DFT results

Task: estimate the r2SCAN meta-GGA result for ZnGa$_{8}$As$_{9}$ [I$\bar{4}$m2].
Answer: formation energy -0.41 eV/atom

Task: estimate the r2SCAN meta-GGA result for ReAlSi [I4$_{1}$/amd].
Answer: formation energy -0.47 eV/atom

Task: estimate the r2SCAN meta-GGA result for Ag2CdSnS4 [Pmn21].
Answer: formation energy -0.46 eV/atom
Experimentally, Ag2CdSnS4 (phase not stated) has a formation enthalpy of -383.3 kJ/mol (298 K).

Q: What does r2SCAN meta-GGA give for D024 ZrPd$_{3}$?
A: The formation energy is -0.85 eV/atom.
In the lab, it shows a formation enthalpy of -338 kJ/mol.

Q: What does r2SCAN meta-GGA give for UZrCo$_{2}$ [Fm$\bar{3}$m]?
A: The formation energy is 0.00 eV/atom.

Task: estimate the r2SCAN meta-GGA result for Hf$_{4}$OS [P6$_{3}$/mmc].
Answer: formation energy -1.49 eV/atom

Q: What does r2SCAN meta-GGA give for Ca$_{3}$Sc$_{2}$O$_{6}$ [C2/m]?
A: The formation energy is -3.45 eV/atom.

Q: What does r²SCANh give for ZrIrCuSn [F$\bar{4}$3m]?
A: The formation energy is -0.61 eV/atom.

Task: estimate the r²SCAN+rVV10 result for CaGaGeH [P3m1].
Answer: formation energy -0.54 eV/atom

Task: estimate the r²SCAN+rVV10 result for CuGeI$_{3}$ [P3m1].
Answer: formation energy -0.23 eV/atom

Task: estimate the r2SCAN meta-GGA result for rhombohedral CaUO$_{4}$.
Answer: formation energy -3.48 eV/atom
Experimentally, it has a formation enthalpy of -2002.3 kJ/mol (298.15 K, solution calorimetry).

Q: What does r²SCAN+rVV10 give for Na$_{2}$ZrS$_{3}$ [C2/m]?
A: The formation energy is -1.72 eV/atom.

Q: What does r2SCAN meta-GGA give for WRe$_{2}$Os$_{2}$ [R$\bar{3}$m]?
A: The formation energy is 0.04 eV/atom.

Task: estimate the r2SCAN meta-GGA result for AuCu3-type USn$_{3}$.
Answer: formation energy -0.25 eV/atom
Measurements on it find a formation enthalpy of -96.6 kJ/mol (298 K).

Task: estimate the GGA-PBE result for NaPt3 [Pm-3m].
Answer: formation energy -0.09 eV/atom

Q: What does GGA-PBE give for LuIr3 [Pm-3m]?
A: The formation energy is -0.46 eV/atom.

Task: estimate the r2SCAN meta-GGA result for BiCuO$_{2}$ [R$\bar{3}$m].
Answer: formation energy -0.88 eV/atom

Q: What does r²SCAN+rVV10 give for ThOI$_{2}$ [R3m]?
A: The formation energy is -2.50 eV/atom.
As measured, ThOI2 (phase not stated) has a formation enthalpy of -237.6 kcal/mol (298 K).

Task: estimate the HSE06+D3 result for ZnScON [P3m1].
Answer: formation energy -1.97 eV/atom

Q: What does r2SCAN meta-GGA give for Cd1 O4 S1 [No. 63]?
A: The formation energy is -1.53 eV/atom.
Experiment gives Cd1 O4 S1 (Pmn21) a formation enthalpy of -933.2 kJ/mol (powder, standard thermochemical table).

Task: estimate the r²SCAN+rVV10 result for K$_{2}$CuNbSe$_{4}$ [Fddd].
Answer: formation energy -1.09 eV/atom

Task: estimate the GGA-PBE result for Li$_{2}$BN$_{2}$ [I4/mmm].
Answer: formation energy -0.46 eV/atom

Q: What does r2SCAN meta-GGA give for Mo$_{2}$S$_{3}$ [P2$_{1}$/m]?
A: The formation energy is -0.82 eV/atom.
As measured, it has a formation enthalpy of -407 kJ/mol (298 K).

Q: What does r2SCAN meta-GGA give for AlMoReO$_{8}$ [P$\bar{1}$]?
A: The formation energy is -2.21 eV/atom.